Cs2 I6 Ta1 (space group P-3m1) was studied in MACE-MPA-0 (machine-learned potential), where its volume equals 46.9 Å³/atom.
Within vdW-DF-cx, C2H4N2S2 (space group P21/c) (4 GPa) is found to have a lowest optical phonon at the zone centre (negative if imaginary) of 94.35 cm⁻¹.
Within PBE0, Ca1 Ge3 Mn3 O12 Si1 (space group R-3) (remark: not the ground state) is found to have a calculated band gap of 3.53 eV.
Within LDA, C2H12B2N2 (space group P21/c) (4 GPa) is found to have a volume of 5.7 Å³/atom. When C2H12B2N2 (P21/c) at ambient pressure is measured, the volume is 7.55 Å³/atom (100 K, diffraction).
Within GGA-PBEsol, RbAgCdS2 (space group P2/c) is found to have a volume of 26.2 Å³/atom.
Be2 Cd3 Se2 Te3 (space group R3m) was studied in r²SCAN, where its formation energy equals -0.50 eV/atom.
Sb4S2TeSeCl4 (space group Cm) was studied in PET-OMat-S+D3(BJ) (machine-learned potential) (remark: doubtful: it relaxed to a cell whose proportions differ from the given one's by over 8%), where its formation energy equals -0.64 eV/atom.
Within r²SCAN, Cr2 W5 (space group C2/m) (biaxially strained by +2.4% in the (010) plane, cell otherwise fixed) (remark: doubtful) is found to have an energy relative to the unstrained cell of 35.82 meV/atom.